DFT results

- Cu2InAlO4 in P-3m1, +2.4% uniaxial strain along [1-100]: MACE-MPA-0+D3(BJ) (machine-learned potential) (remark: without LO-TO splitting) top optical phonon 730 cm-1
- BePb₄SSe₄ in I4mm: r2SCAN+rVV10 mean electron mass 0.34 m_e
- VPtSi (vanadium platinum silicide) in F4̄3m, on the lattice of VRuSi: PBE net moment 0.32 μB/atom
- Sb₂Se₂Te in R3m, -1% biaxial strain in the (0001) plane: PBE+D3(BJ) energy relative to the unstrained cell 1.540 meV/atom, mean in-plane stress, positive in tension -0.878 GPa
- Na2SnTeO6 in R-3: r2SCAN hole mass (harmonic mean over directions) 3.313 m_e
- Tl5VO5 in C2/m: PBE+U net moment 0.00 μB/atom
- SrHfNi₄Si₄ (strontium hafnium nickel silicide) in C2/m, +1.5% biaxial strain in the (010) plane: PBEsol density of states within about 0.2 eV of the Fermi level 0.656 states/eV per atom, energy relative to the unstrained cell 4.983 meV/atom, mean in-plane stress, positive in tension 3.619 GPa
- α-LiAlO₂, +1% biaxial strain in the (0001) plane: PBE+D3(BJ) (remark: without LO-TO splitting) top optical phonon 706 cm-1
- CuZn₅O₆ (copper zinc oxide) in P3m1, +0.75% shear strain between [11-20] and [0001]: SevenNet-0 (machine-learned potential) energy relative to the unstrained cell 0.064 meV/atom, shear stress 0.223 GPa
- α-quartz SiO₂, -1% uniaxial strain along [0001]: PBEsol computed smallest direct gap 6.007 eV; vs experiment: unstrained SiO2 (P42/mnm): optical gap 8.75 eV (single crystal, 290 K, optical absorption threshold)
- ScAlO3 in Cm, -1.5% biaxial strain in the (100) plane: PBEsol energy relative to the unstrained cell 3.320 meV/atom, mean in-plane stress, positive in tension -2.886 GPa
- WTiO₄ (tungsten titanium oxide) in Cmmm, +3% uniaxial strain along [100]: PBE density of states within about 0.2 eV of the Fermi level 0.643 states/eV per atom, energy relative to the unstrained cell 14.19 meV/atom, uniaxial stress, positive in tension 13.66 GPa
- Sn₂TiTaO₆ (tin titanium tantalum oxide) in Pmm2: optB88-vdW volume 13.1 Å³/atom
- ordered Mg₀.₇₅Zn₀.₂₅O in R3̄m, -2.25% biaxial strain in the (10-10) plane, other dimensions held: PBEsol (remark: doubtful) mean in-plane stress, positive in tension -10.12 GPa
- Mg2TiO4 in P4122, -1.5% biaxial strain in the (001) plane: PET-OMat-S (machine-learned potential) energy relative to the unstrained cell 2.988 meV/atom, mean in-plane stress, positive in tension -2.984 GPa
- PdMg in R-3m: PBEsol density of states within about 0.2 eV of the Fermi level 0.375 states/eV per atom, shear modulus (Hill average) 30.45 GPa, Young's modulus (Hill average) 82.98 GPa, energy relative to the CsCl type structure 214.2 meV/atom, Poisson's ratio (Hill average) 0.362, longitudinal speed of sound in a polycrystal 4.571 km/s
- La₂ScTiO₆ (lanthanum scandium titanium oxide) in P4/mmm, at 2 GPa: PBE (remark: doubtful) largest spin moment on one atom 0.243 μB
- Cu₂NiSn intermetallic in Amm2, +2.25% uniaxial strain along [100]: PBEsol volume 13.4 Å³/atom; vs experiment: unstrained Cu2NiSn (Fm-3m): volume 13.26 Å³/atom (diffraction)
- Cd in Fm-3m: PBEsol density of states within about 0.2 eV of the Fermi level 0.350 states/eV per atom, elastic constant C11 86.52 GPa, elastic constant C12 47.91 GPa, elastic constant C44 -4.71 GPa
- brannerite-type CdV₂O₆ in C2/m, +2% biaxial strain in the (010) plane: revPBE mean electron mass 1.67 m_e
- ordered W₀.₅Mo₀.₅S₀.₇₅Se₁.₂₅ in P3m1, -3% biaxial strain in the (0001) plane: GFN1-xTB (tight binding) volume 17.6 Å³/atom
- CsKAgTlCl₆ in P4/nmm: PBEsol energy of formation -1.24 eV/atom
- ordered Ge₁.₅Si₁.₅N₄ in Pm: HSE06@PBE computed band gap 4.42 eV
- SnGeSb4Te8, sheet, +2% uniaxial strain along a shortest lattice vector: HSE03 computed band gap 0.66 eV
- Li₁₆Sb₂N₈O in R3̄: PBE lattice constant a 6.010 Å, lattice constant c 25.60 Å, density 3.002 g/cm³, mean distance to the nearest neighbour 2.019 Å, shortest distance from Sb to its first shell of neighbours 2.030 Å, longest distance from Sb to its first shell of neighbours 2.032 Å
- MoSeTe in R3m, +2.4% biaxial strain in the (0001) plane, other dimensions held: GW (G₀W₀@PBEsol) computed band gap 0.85 eV
- Ta2ZnPb in Pmmm: PBE density 13.80 g/cm³, mean distance to the nearest neighbour 2.835 Å, lattice constant a 2.969 Å, lattice constant b 4.335 Å, lattice constant c 5.933 Å, mean distance from the Pb site to its 12 nearest neighbours 3.044 Å
- AgInSn intermetallic in Amm2: r2SCAN volume 23.1 Å³/atom
- CSiO4 in P-3m1: PBEsol (remark: doubtful) hole mass (harmonic mean over directions) 1.252 m_e
- TiGeO₄ in Pmmm, +1% uniaxial strain along [100]: WC hole mass (harmonic mean over directions) 1.827 m_e
- ordered CdS₀.₅Se₀.₅ in P3m1, +0.5% uniaxial strain along [0001]: Stillinger-Weber (force field) volume 26.3 Å³/atom
- rock-salt InN: PBE (remark: doubtful) density of states within about 0.2 eV of the Fermi level 0.027 states/eV per atom